First-principles data

1. scheelite-type calcium wolframate, Ru_{Ca}, 10% Ru substitution: PBEsol+DMFT long-time d-shell moment in the paramagnet (maximum over sites) 3.704 μ_B, largest instantaneous d-shell moment m_inst 3.744 μ_B
2. Co2WSi2 [I4/mmm]: HSE12s D(E) averaged from about 0.2 eV below to about 0.2 eV above EF 0.334 states/eV per atom
3. MgAg2SiTe4 [#121]: HSE06 theoretical direct band gap 1.451 eV
4. TlCO2H [Pnna], (001) surface, 11.7 Å film: r²SCAN+SOC (remark: doubtful: it includes the strain energy of another functional's geometry) surface energy per unit area 0.2 J/m^2
5. MnPt9Sn2 [#123], V_{Pt}⁰ (site 1 of 4), 24 atoms per supercell: r²SCAN+rVV10 D(E) averaged from about 0.4 eV below to about 0.4 eV above EF 0.630 states/eV per atom, spin polarization near EF 14.92 %, total spin magnetic moment of the cell 9.81 μ_B, largest atomic spin magnetic moment 4.229 μ_B
6. W2ReS4Se2 [#8]: rVV10 cell volume per atom 19 A^3/atom
7. Ca2AgAl7 [#99], V_{Ag}⁰, 40 atoms per supercell: LDA D(E) averaged from about 0.4 eV below to about 0.4 eV above EF 0.295 states/eV per atom
8. SnTiO3 [#11]: PBEsol formation energy -2.4 eV per atom
9. ordered Hf0.5Zr0.5PdGe [#31]: GAM formation energy -0.8 eV per atom
10. Mg3S2Se [#9], V_{Mg}⁰ (site 3 of 3), 48-atom cell, chemical potentials of the pure elements: r²SCAN+rVV10 E_form 6.2 eV
11. In5NP3As(0 1 0) surface [#8], d_slab = 8.1 Å: r²SCAN mean nearest-neighbour (NN) spacing 2.379 Å, geometric slab thickness excluding atomic radii 7.048 Å, shortest nearest-neighbor distance 2.079 Å
12. CsCdInP2(1 0 0) surface [#12], d_slab = 20.5 Å: HSE06 theoretical band gap 1.3 eV
13. B3Si [C2/m, monoclinic], Zn at the B position (site 4 of 4), 1 of 48 replaced: DD-RSH-CAM (remark: doubtful: a hybrid seldom loses a moment, so this one has probably kept a false state from its start) theoretical largest Eg near the Fermi energy 0.675 eV, theoretical HOMO-LUMO energy gap ΔEHL 0.000 eV, total spin magnetic moment of the cell 0.000 μ_B, largest atomic spin magnetic moment 0.000 μ_B; vs expt.: undoped B3Si (Imma): band gap = 2.0 eV (diffuse reflectance)
14. In2CuAu3Sn3 [#156], Zn_{In} (4-fold site), 1 of 8 replaced: HSE06 (remark: doubtful) substitution energy 0.1 eV
15. RuPt2Ni2Al5 [P4mm], (110) surface, 8.5 Å film: LDA D(E) averaged from about 0.2 eV below to about 0.2 eV above EF 0.456 states/eV per atom
16. dihafnium silicide, (100)-oriented film, t ≈ 10 Å, outermost Hf atoms replaced with Ti: PBEsol mean nearest-neighbour (NN) spacing 2.649 Å, thickness t measured between outermost atomic centres 7.856 Å, nearest-neighbour separation between a substitutional atom and the host film 2.565 Å